DFT results

[DFT-PBEsol] rutile-type SiO2(001), 5.4 Å thick: ionization potential = 8.0 eV [measured: SiO2 (amorphous): ionisation energy 9.4 eV]
[PBE+D3(BJ)] monoclinic SnGeSe4 [P2/m], nanosheet, thickness 1 layer: ionization potential = 5.7 eV
[DFT (LDA)] In2GaSb3 [Imm2], (010) surface, 20.3 Å film: ionization potential = 4.6 eV
[DFT (LDA)] orthorhombic Sb2Se3 [Pnma], nanosheet, 2 layers thick: ionization potential = 5.2 eV [measured: Sb2Se3 (orthorhombic, Pbnm setting, Pnma): ionisation energy 5.13 eV ((100) face, XPS valence band edge and secondary electron cut-off)]